Calculated properties

| Formula | Symmetry | System | Method | Remark | Result | experiment |
|---|---|---|---|---|---|---|
| diamond-cubic Ge | - | - | DFT (PBEsol) | without LO-TO splitting | top zone-centre optical mode 285 1/cm | highest zone-centre phonon 300 cm⁻¹ (at room temperature, by Raman spectroscopy, on intrinsic Ge) |
| GeMg₂O₆Ti | No. 146 | - | PBE0 | - | calculated minimum direct band gap 5.831 eV | - |
| CoPt2Ni | Cmmm | +1.5% biaxial strain in the (100) plane | DFT (PBEsol) | not the ground state | longest Pt–X distance (X = first-shell neighbor) 2.724 Å; (100) out-of-plane strain -1.067 % | - |
| FeS₂SeTi₂ | No. 5 | - | DFT (PBE) | - | net magnetic moment μ 0.00 μB/atom | - |